Simulation summary

MEAM (force field) predicts that Cu3Ni (space group I4/mmm) has an average volume per atom of 12 Å³ per atom.

r2SCAN predicts that NiPt2TiZr2Ge3 (space group Imm2) has an average volume per atom of 18 Å³ per atom.

PBEsol predicts that Ta4NbAu (space group Amm2) has an average volume per atom of 17 Å³ per atom.

PBEsol predicts that Ru2Ge (space group Pnma) has an average volume per atom of 14 Å³ per atom.

MACE-MPA-0 (machine-learned potential) predicts that Co4TiGe6 (space group I-42m) has an average volume per atom of 15 Å³ per atom.

r2SCAN gives Ga2Sc3AlN4P2 (space group Cm) an average volume per atom of 16 Å³ per atom.

Measurements on SnRh2 (Pnma) find a volume of 15.94 Å³/atom (diffraction). r2SCAN predicts that SnRh2 (space group Pnma) has an average volume per atom of 16 Å³ per atom.

PBEsol predicts that NiRhV4Ta2 (space group Pm) has an average volume per atom of 14 Å³ per atom.

PBEsol predicts that Ga2IrFe2RuTi2 (space group P-4m2) has an average volume per atom of 13 Å³ per atom.

MACE-MPA-0+D3(BJ) (machine-learned potential) predicts that Cd2Hg4Se5S (space group P1) has an average volume per atom of 29 Å³ per atom.

PBEsol predicts that LaTi2Ga4 (space group I4/mmm) has an average volume per atom of 18 Å³ per atom.

PBEsol gives AgCu3Ti4Zr4 (space group I4mm) an average volume per atom of 17 Å³ per atom.